{"formula": "CdCaSrTeO6", "sg": "Cm", "xc": "r²SCAN", "mh* (harmonic average over directions) [m_e]": 1.412}
{"formula": "LaAgMo2O8", "sg": "I-4", "case": "+1.5% biaxial strain in the (001) plane", "xc": "GGA-PBEsol", "strain energy [meV atom⁻¹]": 2.486, "mean in-plane normal stress in the tension-positive convention [GPa]": 1.897}
{"formula": "AgNa2F3", "sg": "Immm", "xc": "r²SCAN", "remark": "without LO-TO splitting", "highest phonon wavenumber at q = 0 (without LO–TO splitting) [1/cm]": 304}
{"formula": "ordered Ta1.5Nb0.5Mo", "sg": "P4/mmm", "xc": "vdW-DF-cx", "N(E) within ~0.2 eV of EF [states/eV per atom]": 0.931}
{"formula": "Y4SbS3", "sg": "I4/mmm", "xc": "GGA-PBEsol", "heat of formation [eV per atom]": -1.8}
{"formula": "MgCd3Zn2Se6", "sg": "P3m1", "case": "+0.8% biaxial strain in the (11-20) plane", "xc": "PET-OMat-S (machine-learned potential)", "lowest zone-centre optic mode frequency (negative when imaginary) [1/cm]": 24.17}
{"formula": "HgFeZr2", "sg": "P4/mmm", "xc": "GGA-PBEsol", "N(E) within ~0.2 eV of EF [states/eV per atom]": 0.871, "mean magnitude of the group velocity on the Fermi surface [10⁵ m/s]": 3.383, "spin polarisation near the Fermi level [%]": 12.38, "Hill-averaged shear modulus GH [GPa]": 22.74, "Young's modulus E in the Hill approximation [GPa]": 64.28, "stiffness matrix element C11 [GPa]": 167.6}
{"formula": "V2AlC MAX phase", "sg": "P63/mmc", "xc": "BEEF-vdW", "heat of formation [eV per atom]": -0.5, "expt.": "formation enthalpy -188.3 kJ/mol (298 K, from measured equilibrium temperature)"}
{"formula": "ordered PbGe1.5Si1.5", "sg": "Pm", "xc": "HSE12s+SOC", "calculated energy band gap [eV]": 0.0}
{"formula": "Cd3HgS3Se", "sg": "R3m", "xc": "BEEF-vdW", "bulk modulus B0 [GPa]": 46}
{"formula": "Cd2ZnSeSTe", "sg": "C2", "xc": "HSE06", "mean atomic volume [Å³/atom]": 28}
{"formula": "LaPO3", "sg": "R3m", "xc": "GGA-PBEsol", "mean atomic volume [Å³/atom]": 16}
{"formula": "KTlGeCl5Br", "sg": "Imm2", "case": "on the lattice of RbTlGeCl5Br", "xc": "MVS", "calculated energy band gap [eV]": 2.3}
{"formula": "ScCoSi", "sg": "P4/nmm", "xc": "r²SCAN", "stiffness matrix element C33 [GPa]": 186.4, "stiffness matrix element C44 [GPa]": 70.57, "VRH Poisson's ratio": 0.234, "longitudinal sound speed in the polycrystalline material [km/s]": 6.989, "polycrystalline transverse sound velocity [km/s]": 4.117, "elastic-constant Debye temperature TD [K]": 550.0}
{"formula": "PbSc2Sb", "sg": "R-3m", "xc": "MACE-MPA-0 (machine-learned potential)", "lowest zone-centre optic mode frequency (negative when imaginary) [1/cm]": 82.92}
{"formula": "PtNiH6", "sg": "R-3", "xc": "r²SCAN", "lowest zone-centre optic mode frequency (negative when imaginary) [1/cm]": 160.2}